crystal	space group	case	theory	remark	top zone-centre optical mode [cm-1]	lab value
LaY2ScO6	R3	-	MACE-MPA-0 (machine-learned potential)	without LO-TO splitting	587	-
ordered In0.5Ga0.5P0.5Sb0.5	Pmm2	-2.4% (001) biaxial strain, out-of-plane dimension fixed	DFT (PBE)	without LO-TO splitting	306	-
marcasite-type iron diselenide	Pnnm	-	DFT-LDA	doubtful; without LO-TO splitting	334	-
Sn2S3Se	Cm	-1.5% biaxial strain in the (100) plane	PBE+D3(BJ)	without LO-TO splitting	330	-
4H-germanium	-	applied [1-100]–[11-20] shear of +1.8%	DFT (r2SCAN)	without LO-TO splitting	301	Ge (Fd-3m): highest zone-centre phonon = 300 cm⁻¹ (at room temperature, by Raman spectroscopy, on intrinsic Ge)
ordered PbZr0.5Ti0.5O3	P4/mmm	-	r²SCAN+rVV10	without LO-TO splitting	767	-
tetragonal zirconium dioxide	-	under uniaxial strain of -1.5% in the [001] direction	DFT (PBEsol)	without LO-TO splitting	660	unstrained ZrO2 (tetragonal, P42/nmc): highest zone-centre phonon = 648 cm⁻¹ (powder, Raman spectroscopy)
Ca2Y2CBi2	P-6m2	-	PET-MAD-S 1.6 (machine-learned potential)	without LO-TO splitting	428	-
ordered Cd0.5Hg0.5S	P3m1	under uniaxial strain of +2% in the [0001] direction	DFT (PBE)	without LO-TO splitting	270	-
lanthanum oxyselenide	P-3m1	-0.5% equibiaxial strain in (10-10)	DFT (PBEsol)	without LO-TO splitting	391	-
SnGeO4	Cmmm	-2% biaxial strain in the (001) plane	DFT (PBEsol)	without LO-TO splitting	811	-
rock-salt titanium nitride	-	under uniaxial strain of -1% in the [001] direction	DFT (PBE)	without LO-TO splitting	536	-